Calculated properties

formula; symmetry; system; functional; remark; result; experimental value
K2YO6Cl; Fm-3m, #225; -; MACE-MPA-0 (machine-learned potential); -; cell volume per atom 13.1 Å³ per atom; -
ZrAs2O6F2; P-3m1; at 4 GPa; HSE06+D3; -; calculated VBM–CBM gap 5.70 eV; -
BaMg2Se2S; Imm2; -; DD-RSH-CAM; -; calculated VBM–CBM gap 3.11 eV; -
Nb2RuAg; P4/mmm; -; r²SCAN; -; "electronic DOS in a window of about ±0.2 eV centered on the Fermi energy 0.783 states/eV per atom; average v_F 4.982 10⁵ m/s"; -
Zr2MoIn; P4/mmm, #123; -; GGA-PBEsol; -; Debye characteristic temperature from elastic data 295.2 K; -
Ti3VC2Ge2; P3m1, #156; -; HSE; -; softest optical mode frequency at q = 0 (negative if unstable) 102.2 cm⁻¹; -
Mg2CdP2; P3m1, #156; on the lattice of Mg2ZnP2; GLLB-SC; -; calculated VBM–CBM gap 1.99 eV; -
LaFeF6; Fm-3m, #225; -; CAM-B3LYP; -; net magnetization 0.62 μ_B/atom; -
Ti3V3C2N4; P3m1, #156; -; MACE-MPA-0 (machine-learned potential); -; formation energy from the elements -1.17 eV per atom; -
Zr2MgIn; I4/mmm; -; BEEF-vdW; -; calculated VBM–CBM gap 0.00 eV; -
Sc3Pd2Zn3; P-62m, #189; -; HSE; -; formation energy from the elements -0.67 eV per atom; -
Mg4SSe2Te; Pmm2, #25; -; MACE-MPA-0+D3(BJ) (machine-learned potential); -; softest optical mode frequency at q = 0 (negative if unstable) 46.15 cm⁻¹; -
Ta3Mg; P4/mmm, #123; -; HISS; -; "electronic DOS in a window of about ±0.2 eV centered on the Fermi energy 0.574 states/eV per atom; average v_F 4.666 10⁵ m/s"; -
LaScSe2; P4/mmm, #123; -; HSE; -; softest optical mode frequency at q = 0 (negative if unstable) 59.45 cm⁻¹; -
SrPdIn; P-6m2, #187; -; GGA-PBEsol; without LO-TO splitting; highest phonon wavenumber at q = 0 (without LO–TO splitting) 173 cm⁻¹; -
MgCd2WO6; R3, #146; -; HSE; -; calculated VBM–CBM gap 4.05 eV; -
CdAlSiN3; P2_1, #4; -3% biaxial strain in the (100) plane; GGA-PBEsol; -; softest optical mode frequency at q = 0 (negative if unstable) 114.5 cm⁻¹; -
C15 NbCr2; Fd-3m, #227; -0.8% uniaxial strain along [001]; HSE; -; cell volume per atom 13.5 Å³ per atom; unstrained NbCr2 (Fd-3m): volume = 14.13 Å³/atom (diffraction)
NbW4Mo; P3m1; -; r²SCAN; -; electron-phonon resistivity at 300 K 4.5 micro-ohm cm; -
NbNi5; F-43m, #216; -; GGA-PBEsol; -; "ν (Hill average) 0.291; longitudinal sound speed in the polycrystalline material 6.499 km s⁻¹; transverse acoustic velocity v_T in polycrystalline form 3.531 km s⁻¹; Debye characteristic temperature from elastic data 519.7 K"; -
CaGa2Se4; P-42m; -; r²SCAN; doubtful; hole eff. mass (directional harmonic avg.) 1.122 m_e; -
HfCu3Se3S; R3m, #160; -; PET-MAD-S 1.6 (machine-learned potential); -; formation energy from the elements -0.65 eV per atom; -
Mg2NbRh4In; P4/mmm, #123; -; rVV10; doubtful: the average over energy may be far from the value at the Fermi level itself, and can even change the other way; electronic DOS in a window of about ±0.2 eV centered on the Fermi energy 0.295 states/eV per atom; -
TaVAl2; P4/mmm, #123; -; LDA; -; "electronic DOS in a window of about ±0.2 eV centered on the Fermi energy 0.565 states/eV per atom; average v_F 3.359 10⁵ m/s"; -